Simulation summary

crystal	symmetry	system	method	cell volume per atom [Å3/atom]	lab value
cadmium monoantimonide	Pbca	-	r²SCAN	29	volume = 28.46 Å³/atom (diffraction)
TaHfC2	Cm	-	r²SCAN	12	-
GeSiCSn	P3m1	-	GGA-PBEsol	18	-
Zr5C2P3	R-3m	-	GGA-PBEsol	16	-
CdLiH2	P4/mmm	at a pressure of 5 GPa	vdW-DF-cx	11	-
Sn2CoLi2	I4_1/amd	-	GGA-PBE	18	-
Lu2Ge2O5	P-3m1	-	rVV10	15	-
B2 RuZr	Pm-3m	-	DFT-LDA	17	volume = 17.21 Å³/atom (diffraction)
gallium(III) phosphide	R-3m	-	AM05	21	GaP (F-43m): volume = 20.24 Å³/atom (diffraction)
CuCo5	P-62m	+3.6% uniaxial deformation along [1-100]	GGA-PBEsol	11	-
MoWO6	Cmm2	+1% uniaxial deformation along [100]	GGA-PBE	14	-
monoclinic indium(II) selenide	C2/m	-	PBE+D3(BJ)	26	-